First-principles data

orthorhombic CuGeO3, phosphorus dopant on an oxygen site (3-fold site), 1 in 24 by mBEEF (remark: not the ground state; doubtful: the run may have ended in a false, metastable or unconverged electronic or spin state) -> calculated width of the largest electronic gap close to EF 0.822 eV, calculated HOMO-LUMO energy gap ΔEHL 0.116 eV [experimental value: undoped CuGeO3 (Pmma): optical gap = 3.5 eV (roughly, at an unstated temperature, from the absorption edge)]
ZnO [P3m1], Al substituting for Zn (site 6 of 6), 1 in 18 by r2SCAN+SOC -> calculated width of the largest electronic gap close to EF 0.884 eV, calculated HOMO-LUMO energy gap ΔEHL 0.000 eV [experimental value: undoped ZnO (P63mc): band gap = 3.37 eV (powder, 10 K, photoluminescence)]
ZrSe2Br2 [C2/m] by RS-DDH -> calculated width of the largest electronic gap close to EF 2.376 eV, calculated HOMO-LUMO energy gap ΔEHL 2.376 eV
kesterite Cu2ZnSnS4, iodine dopant on a sulfur site, 12.5% I by HSE06 -> calculated width of the largest electronic gap close to EF 0.455 eV, calculated HOMO-LUMO energy gap ΔEHL 0.000 eV
In3AlP2Sb2 [Pm, no. 6], tin dopant on a phosphorus site (next to 1 Al and 3 In), 1 in 8 by HSE06 -> calculated width of the largest electronic gap close to EF 0.425 eV, calculated HOMO-LUMO energy gap ΔEHL 0.000 eV
HBiSe2O6, two-dimensional structure by r2SCAN -> calculated width of the largest electronic gap close to EF 4.316 eV, calculated HOMO-LUMO energy gap ΔEHL 4.316 eV
RbCrC2O6 [R-3, no. 148], neutral interstitial carbon, 40-atom cell by HSE06 -> calculated width of the largest electronic gap close to EF 3.559 eV, calculated HOMO-LUMO energy gap ΔEHL 3.559 eV, M_tot per cell 12 μ_B, maximum site-projected spin moment 2.613 μ_B
PbSn2ZnS4 [Cm, no. 8], neutral missing sulfur atom (site 4 of 4), 32-atom cell by r2SCAN -> calculated width of the largest electronic gap close to EF 0.800 eV, calculated HOMO-LUMO energy gap ΔEHL 0.800 eV
Na2Li2IrO4 [C2/m, no. 12], neutral missing oxygen atom (3-fold site), 27-atom cell by r2SCAN+rVV10 -> calculated width of the largest electronic gap close to EF 0.555 eV, calculated HOMO-LUMO energy gap ΔEHL 0.130 eV
C2NH8Br [P21/m, no. 11] by DSH -> calculated width of the largest electronic gap close to EF 8.202 eV, calculated HOMO-LUMO energy gap ΔEHL 8.202 eV
AlN [P42/mnm, no. 136], indium dopant on an aluminum site, 1 in 32 by PBEsol -> calculated width of the largest electronic gap close to EF 3.480 eV, calculated HOMO-LUMO energy gap ΔEHL 3.480 eV [experimental value: undoped AlN (wurtzite, P63mc): band gap = 6.0 eV (300 K)]
SnSi2N4 [Cc], C substituting for N (site 2 of 4), 1 in 16 by r2SCAN -> calculated width of the largest electronic gap close to EF 1.564 eV, calculated HOMO-LUMO energy gap ΔEHL 1.564 eV
Ba6Mn6Zn6Se17S [Cm] by PBE0 (remark: not the ground state) -> calculated width of the largest electronic gap close to EF 2.790 eV, calculated HOMO-LUMO energy gap ΔEHL 2.790 eV, maximum site-projected spin moment 4.673 μ_B
NaAlP2S6 [Fdd2], Br substituting for S (site 2 of 3), 1 in 24 by HSE06 -> calculated width of the largest electronic gap close to EF 1.346 eV, calculated HOMO-LUMO energy gap ΔEHL 1.346 eV, M_tot per cell 1 μ_B, maximum site-projected spin moment 0.230 μ_B
ordered GaP0.875As0.125 [Fmm2, no. 42], antimony dopant on a phosphorus site (site 3 of 3), 1 in 14 by r2SCAN -> calculated width of the largest electronic gap close to EF 1.420 eV, calculated HOMO-LUMO energy gap ΔEHL 1.420 eV
MgGeP2 [P-4m2, no. 115], antimony dopant on a phosphorus site, 1 in 16 by B1WC -> calculated width of the largest electronic gap close to EF 0.640 eV, calculated HOMO-LUMO energy gap ΔEHL 0.640 eV [experimental value: undoped MgGeP2 (sphalerite, F-43m): band gap = 2.0 eV]
RbCaVCl6 [P312, no. 149], neutral interstitial calcium, 27-atom cell by LDA+U -> calculated width of the largest electronic gap close to EF 2.725 eV, calculated HOMO-LUMO energy gap ΔEHL 0.000 eV
BaCo2P2O8 [P-3, no. 147], neutral missing phosphorus atom, 39-atom cell by r2SCAN (remark: doubtful) -> calculated width of the largest electronic gap close to EF 1.021 eV
KFeO2 [I-42d, no. 122], lead dopant on an iron site, 1 in 8 by evGW@r2SCAN -> calculated width of the largest electronic gap close to EF 2.256 eV, calculated HOMO-LUMO energy gap ΔEHL 2.256 eV
ZnTa2N4 [Fd-3m, no. 227] by HSE06 -> calculated width of the largest electronic gap close to EF 1.163 eV, calculated HOMO-LUMO energy gap ΔEHL 1.163 eV
Ba2TlNbO6 [R-3, no. 148], neutral thallium-on-barium antisite, 30-atom cell by HSE06 -> calculated width of the largest electronic gap close to EF 1.146 eV, calculated HOMO-LUMO energy gap ΔEHL 0.739 eV, M_tot per cell 1 μ_B, maximum site-projected spin moment 0.329 μ_B
ordered GaAs0.75Sb0.25 [I-42m, no. 121] by HSE06 -> calculated width of the largest electronic gap close to EF 1.014 eV, calculated HOMO-LUMO energy gap ΔEHL 1.014 eV [experimental value: GaAs0.75Sb0.25 (alloy, F-43m): band gap = 1.08 eV (film, 300 K, photoemission)]
KTl4Br5 [Immm, no. 71] by HSE12 -> calculated width of the largest electronic gap close to EF 3.470 eV, calculated HOMO-LUMO energy gap ΔEHL 3.470 eV
4H-SiC [P63mc, no. 186] by rSCAN -> calculated width of the largest electronic gap close to EF 2.625 eV, calculated HOMO-LUMO energy gap ΔEHL 2.625 eV [experimental value: band gap = 3.25 eV (4H, indirect)]